When Sn3HfS3Se5 (P3m1) (+2% biaxial strain in the (0001) plane) is calculated with r2SCAN+rVV10, the energy at which optical absorption first reaches 10 per micrometre is 2.015 eV, the reflectance (589 nm) is 33.05 %, the 589 nm refractive index is 3.606, the 193 nm refractive index is 2.032 and the k (193 nm) is 2.458.

We ran HSE on TiV5Mo2 (I4/mmm) and found that its near-Fermi-level density of states (DOS, window half-width ≈ 0.2 eV) is 1.107 states/eV per atom.

When antifluorite Mg2Ge (Fm-3m) (+2% uniaxial strain along [001], other dimensions held) is calculated with GGA-PBEsol, the energy at which optical absorption first reaches 10 per micrometre is 1.613 eV, the reflectance (589 nm) is 52.81 %, the 589 nm refractive index is 5.911, the k (589 nm) is 1.531, the 193 nm refractive index is 0.402 and the k (193 nm) is 2.078. As measured, unstrained Mg2Ge (Fm-3m) has a refractive index of 3.73.

When CCl3F3Si (C2/m) is calculated with r2SCAN+D3(BJ), the frequency of the lowest Γ-point optical mode (negative values denote imaginary frequencies) is 21.27 cm⁻¹.

When CsMnSb (P4/nmm) is calculated with GGA-PBEsol, the net magnetization is 0.00 μ_B/atom.

We ran AM05 on TiMnCo4Sn2 (P4/nmm) (remark: doubtful: it includes the strain energy of another functional's geometry) and found that its formation energy is -0.27 eV atom⁻¹.

We ran r²SCAN on K2HgSiSe4 (I-42m) and found that its single-crystal elastic constant C13 is 10.34 GPa, its single-crystal elastic constant C33 is 76.79 GPa, its single-crystal elastic constant C44 is 8.39 GPa, its Hill-averaged Poisson ratio is 0.285, its longitudinal acoustic velocity (polycrystalline average) is 2.969 km s⁻¹ and its transverse elastic wave velocity in the polycrystal is 1.627 km s⁻¹.

We ran GGA-PBEsol on Ba2LiO2F (R-3m) and found that its total (electronic + ionic) dielectric constant is 11.9.

We ran GAM on HgVF6 (R-3) and found that its near-Fermi-level density of states (DOS, window half-width ≈ 0.2 eV) is 0.800 states/eV per atom, its electron spin polarization in an energy window around E_F is 100 % and its maximum local spin moment is 1.014 Bohr magnetons.

We ran BLYP on Mn2IrN (P-6m2) and found that its near-Fermi-level density of states (DOS, window half-width ≈ 0.2 eV) is 1.065 states/eV per atom and its ⟨v_F⟩ is 2.965 10⁵ m/s.

We ran MACE-MPA-0 (machine-learned potential) on Ag2ScAlSTe3 (P1) and found that its frequency of the lowest Γ-point optical mode (negative values denote imaginary frequencies) is 24.18 cm⁻¹.

When D019 Fe3Ge (P6_3/mmc) (-1.2% uniaxial strain along [0001]) is calculated with r²SCAN, the atomic volume is 12.2 A^3/atom. When unstrained Fe3Ge (P63/mmc) is measured, the volume is 12.21 Å³/atom (diffraction).

We ran PET-OMat-S (machine-learned potential) on Rh2Au (P-3m1) and found that its atomic volume is 15.4 A^3/atom.

When Ta2PdS6 (C2/m) (+3% biaxial strain in the (100) plane, other dimensions held) is calculated with HSEsol, the calculated direct gap E_g,dir is 1.039 eV.

We ran GGA-PBEsol on Ga4BPAs4 (Imm2) (-1% biaxial strain in the (100) plane) and found that its atomic volume is 19.9 A^3/atom.

We ran HSEsol on Sr3Fe2O4F2 (I4/mmm) and found that its maximum local spin moment is 3.682 Bohr magnetons.